Computed values

Calculations on gamma TiAl with PBEsol (remark: doubtful: the cell and its end members may not have kept one structure) yield a ΔH<sub>mix</sub> from the Fm-3m end members Al and Ti of -439.7 meV/atom.
Calculations on LuTl<sub>3</sub> (Pm-3m) with PBEsol yield a shear modulus (VRH average) of 16.78 GPa, a VRH-averaged elastic modulus E of 45.80 GPa, an elastic stiffness c11 of 71.80 GPa, an elastic stiffness c12 of 48.74 GPa, an elastic stiffness c44 of 21.58 GPa and a Hill-averaged Poisson ratio of 0.365.
With PBEsol, we obtain for InAl<sub>3</sub>N<sub>2</sub>As<sub>2</sub> (P-4m2) a cell volume per atom of 16 Å^3/atom.
With PBEsol, we obtain for TiRu<sub>3</sub>Nb<sub>2</sub> (P-3m1) a lowest optical-branch frequency at the BZ center (negative for an imaginary mode) of 72.32 cm-1.
Calculations on hexagonal CdTe (P6<sub>3</sub>mc) with PBEsol (remark: doubtful) yield a lattice thermal conductivity in the c direction at room temperature of 5.548 W/(m K). In the lab, CdTe (F-43m) shows a thermal conductivity of 0.06 W/(cm K) (300 K).
With revTPSS, we obtain for PtAl<sub>5</sub> (P4/mmm) (on the lattice of NiAl5) a N(E) within ~0.2 eV of E<sub>F</sub> of 0.356 states/eV per atom.
Calculations on AgSn<sub>3</sub> (P-3m1) (on the lattice of AgIn3) with PBEsol yield a computed bandgap of 0.0 eV.
Calculations on CuAu-ordered InGaP<sub>2</sub> (P-4m2) (-1% biaxial strain in the (001) plane) with PBEsol yield an incompressibility of 78 GPa.
Calculations on B2 MgAg with RPBE yield a computed bandgap of 0.0 eV. As measured, it has a band gap of 0 eV (metallic, no gap).
With r2SCAN, we obtain for CsCl-type GaRu an electrical resistivity at 300 K of 11 μΩ·cm.
With PBE0@PBE, we obtain for omeiite (OsAs<sub>2</sub>) a computed bandgap of 1.8 eV. Experiment gives OsAs2 (Pnnm) an optical gap of 0.9 eV (298 K, approximate, diffuse reflectance).
Calculations on GeC (R-3m) with HSEsol yield a computed bandgap of 1.1 eV.
With MACE-MPA-0 (machine-learned potential), we obtain for WTiC<sub>2</sub> (P-4m2) a cell volume per atom of 13 Å^3/atom.
With PBEsol, we obtain for SrGaSiH (P3m1) a cell volume per atom of 18 Å^3/atom. In experiments on it, the volume is 19.00 Å³/atom (diffraction).
With PBEsol, we obtain for B1 PbTe (+1.5% biaxial strain in the (001) plane) an energy difference ΔE with respect to the unstrained lattice of 5.698 meV/atom and a ⟨σ<sub>∥</sub>⟩ (tension positive) of 1.758 GPa.
Calculations on tetragonal CsO<sub>2</sub> with PBEsol yield a crystal density of 4.102 g/cm³, an average nearest-neighbor distance of 1.860 angstrom, an a-axis lattice constant of 4.323 angstrom, a cell parameter along the c axis of 7.143 angstrom and a ⟨d⟩ from the Cs site to its 10 NNs of 3.084 angstrom. In the lab, it shows a density of 3.8 g/cm³ (tetragonal, X-ray density, powder X-ray diffraction) and a = 6.28 Å (tetragonal, powder X-ray diffraction).
With r2SCAN, we obtain for MoTaC<sub>2</sub> (P-3m1) a cell volume per atom of 11 Å^3/atom.
Calculations on galena (PbS) (Fm-3m) (+3% biaxial strain in the (001) plane) with PBE yield a computed direct gap E<sub>g</sub>,dir of 0.623 eV. As measured, unstrained PbS (rocksalt, Fm-3m) has a smallest direct gap of 0.41 eV (300 K).
Calculations on AlTiCN (P3m1) with PBEsol yield a cell volume per atom of 11 Å^3/atom.
With PET-MAD-S 1.6 (machine-learned potential), we obtain for CdPbSe<sub>2</sub> (P-4m2) (remark: without LO-TO splitting) a highest Γ-point phonon frequency of 156 cm-1.
Calculations on magnesite (MgCO<sub>3</sub>) (R-3c) with TPSS yield a cell volume per atom of 9 Å^3/atom. Experiment gives it a volume of 9.32 Å³/atom (diffraction).
With HSE06, we obtain for zinc-blende ZnSe (-2.4% uniaxial strain along [001], other dimensions held) a computed direct gap E<sub>g</sub>,dir of 2.572 eV. As measured, unstrained ZnSe (zincblende, F-43m) has a band gap of 2.7 eV (298 K).
With PBEsol, we obtain for ScNi (Pm-3m) an a-axis lattice constant of 3.123 angstrom, a crystal density of 5.649 g/cm³, an average nearest-neighbor distance of 2.705 angstrom and a mean Ni–neighbor distance (8 nearest neighbors) of 2.705 angstrom. Experiment gives it a = 3.171 Å (CsCl type).
Calculations on Y<sub>2</sub>HfB<sub>6</sub> (R-3m) with PBEsol yield a crystal density of 7.025 g/cm³, an average nearest-neighbor distance of 2.084 angstrom, an a-axis lattice constant of 5.586 angstrom, a cell parameter along the c axis of 11.05 angstrom, a mean Y–neighbor distance (12 nearest neighbors) of 2.623 angstrom and a mean Hf–neighbor distance (12 nearest neighbors) of 2.612 angstrom.
With GW (G₀W₀@PBE), we obtain for B1 SrSe (at 2 GPa) a computed direct gap E<sub>g</sub>,dir of 3.984 eV. Measurements on SrSe (NaCl structure, Fm-3m) at ambient pressure find a smallest direct gap of 4.47 eV (2 K, at X).
With PBEsol, we obtain for B3 AlAs (-1% uniaxial strain along [111]) an a-axis lattice constant of 5.663 angstrom, a crystal density of 3.727 g/cm³, an average nearest-neighbor distance of 2.445 angstrom, a shortest As nearest-neighbour distance of 2.445 angstrom, a longest As–X distance (X = first-shell neighbor) of 2.455 angstrom and an average strain perpendicular to the loading direction of 0.214 %. Experimentally, unstrained AlAs (F-43m) has a density of 3.73 g/cm³ (300 K). Experimentally, unstrained AlAs (zincblende, F-43m) has a = 5.66 Å (291 K).
With PBE, we obtain for WC-type TaN (+2.25% uniaxial strain along [1-100]) a N(E) within ~0.2 eV of E<sub>F</sub> of 0.029 states/eV per atom, an energy difference ΔE with respect to the unstrained lattice of 9.303 meV/atom and a tension-positive uniaxial stress of 12.10 GPa.
With AM05, we obtain for CdSe (Fm-3m) a N(E) within ~0.2 eV of E<sub>F</sub> of 0.339 states/eV per atom and a Fermi velocity averaged over the Fermi surface of 3.902 10⁵ m/s.
With r2SCAN, we obtain for Al<sub>3</sub>BN<sub>2</sub>P<sub>2</sub> (P-4m2) (+0.8% uniaxial strain along [001]) a computed direct gap E<sub>g</sub>,dir of 0.741 eV.
Calculations on Heusler HfNi<sub>2</sub>Sn with PBEsol yield a N(E) within ~0.2 eV of E<sub>F</sub> of 0.523 states/eV per atom, a Fermi velocity averaged over the Fermi surface of 4.035 10⁵ m/s, a Hill-averaged Poisson ratio of 0.355, an isotropic aggregate V<sub>P</sub> of 4.607 km s⁻¹, a v<sub>t</sub> (polycrystal) of 2.183 km s⁻¹ and a Debye temperature Θ<sub>D</sub> from the average sound velocity of 297.6 K. Measurements on it find a Debye temperature of 280 K (calorimetric, low-temperature specific heat).
With LDA, we obtain for In<sub>3</sub>BN<sub>4</sub> (P-43m) (remark: doubtful) a N(E) within ~0.4 eV of E<sub>F</sub> of 0.018 states/eV per atom.
With PET-OMAD-S (machine-learned potential), we obtain for CdHgSeTe (P3m1) a shear modulus (VRH average) of 12.52 GPa, a VRH-averaged elastic modulus E of 34.30 GPa, an elastic stiffness c11 of 60.43 GPa, an elastic stiffness c12 of 37.65 GPa, an elastic stiffness c13 of 31.32 GPa and an elastic stiffness c33 of 73.82 GPa.